First-principles data

TaZr3C (space group Pm-3m, no. 221), with the lattice vectors of Ti3TaC / r2SCAN+D3(BJ)+SOC / theoretical E_gap: 0.00 eV
ordered In0.5Al0.5Sb (space group Pmn2_1, no. 31) / vdW-DF3-opt1 / theoretical E_gap: 0.33 eV
TeO2 (space group P2_12_12_1, no. 19) / DFT-HSE06 / theoretical E_gap: 4.11 eV; vs expt.: TeO2 (α, P41212): optical gap = 3.75 eV
HfSnS3Te (space group P3m1) / rev-vdW-DF2 / theoretical E_gap: 0.00 eV
TiMgN2 (space group Pmmn, no. 59) / PBEsol+SOC / theoretical E_gap: 0.71 eV
Te (space group P3_121, no. 152), external pressure of 2 GPa / TASK / theoretical E_gap: 0.40 eV; vs expt.: Te (P3121) at ambient pressure: band gap = 0.33 eV
GaAgMg2Te4 (space group I-42m, no. 121), +4.5% [001] uniaxial strain / DFT-r2SCAN / theoretical E_gap: 1.68 eV
Mg2LiNaI6 (space group Cm, no. 8) / r2SCAN+D3(BJ) / theoretical E_gap: 4.01 eV
Cu3Au-type NiPt3, shear strain of +6.75% between the [110] and [001] directions / PBEsol+DMFT / theoretical E_gap: 0.00 eV
CdAs2 (space group I4_122, no. 98), -3% (110) biaxial strain / DD-r2SCANH / theoretical E_gap: 1.09 eV; vs expt.: unstrained CdAs2 (tetragonal, I4122): band gap = 1.0 eV
Ga2Al3Sb2As3 (space group Cm, no. 8) / DFT-HSE06 / theoretical E_gap: 1.50 eV
wurtzite GaP, -0.8% [11-20] uniaxial strain / DD-RSH-CAM / theoretical E_gap: 2.15 eV; vs expt.: GaP (wurtzite, P63mc): band gap = 2.13 eV (nanostructure, 4 K)
InNiAs (space group P4/nmm, no. 129) / DFT-HSE06 / theoretical E_gap: 0.00 eV
ordered PtSe0.5S0.5 (space group Fmmm, no. 69) / DFT (LDA) (remark: doubtful: the gap is so narrow that the bands may be crossed or inverted) / theoretical E_gap: 0.12 eV
MgGeN2 (space group R-3m, no. 166), -1% [11-20] uniaxial strain / DFT-r2SCAN / theoretical E_gap: 2.96 eV; vs expt.: MgGeN2 (Pna21): band gap = 4.28 eV (film, optical transmittance)
Ba2CuNiO4 (space group C2/m), -3% biaxial strain in the (001) plane, other dimensions held / evGW0@r2SCAN / theoretical E_gap: 2.13 eV
BeSe (space group P4_2/mnm, no. 136), +2% [001] uniaxial strain / PBEsol0 / theoretical E_gap: 4.29 eV; vs expt.: unstrained BeSe (adamantine, F-43m): band gap = 4.3 eV (300 K)
Zr3C2 (space group P-3m1), +1.5% biaxial strain in the (11-20) plane, other dimensions held / DFT-HSE06 / theoretical E_gap: 0.00 eV
Ir2TaTi5 (space group P-4m2, no. 115) / DFT (LDA) / theoretical E_gap: 0.00 eV
ZnMgGeS4 (space group I-4, no. 82), +2.4% [110] uniaxial strain / DFT-HSE06 / theoretical E_gap: 3.43 eV
zinc-blende CdSe (space group F-43m) / DFT-HSE06 / theoretical E_gap: 1.53 eV; vs expt.: band gap = 1.7 eV (sphalerite, 300 K, direct)
Be2CdS2Se (space group C222, no. 21) / DFT (LDA) / theoretical E_gap: 1.30 eV
Al7Co (space group Fm-3m, no. 225) / DFT-HSE06 / theoretical E_gap: 0.00 eV
HfNb3CN3 (space group Pm-3m) / DFT-HSE06 / theoretical E_gap: 0.00 eV
monoclinic Cu2GeS3, (001)-plane biaxial strain: +1.5%, cell clamped out of plane / DFT-HSE06 / theoretical E_gap: 1.27 eV; vs expt.: unstrained Cu2GeS3 (Cc): band gap = 1.65 eV (powder, 295 K, quantum-efficiency edge)
Ba3Sr3Se2Te4 (space group C2) / DFT-PBEsol / theoretical E_gap: 1.59 eV
ReSTe (space group F-43m, no. 216) / DFT-HSE06 / theoretical E_gap: 0.57 eV
ordered Mg0.5Cd0.5Se (space group Cm, no. 8) / DFT-HSE06 / theoretical E_gap: 2.46 eV
ordered GaTe0.5Se0.5 (space group R3m, no. 160) / SCAN / theoretical E_gap: 0.94 eV; vs expt.: GaTe0.5Se0.5 (alloy, monoclinic, C2/m): band gap = 1.8 eV (nanostructure, photoluminescence)
anti-Ruddlesden-Popper Ca4Sb2O / DFT-HSE06 / theoretical E_gap: 1.57 eV
NbHf3C2Si2 (space group P3m1, no. 156) / DFT-r2SCAN / theoretical E_gap: 0.00 eV
SbS (space group P-3m1) / r2SCAN+rVV10 / theoretical E_gap: 0.00 eV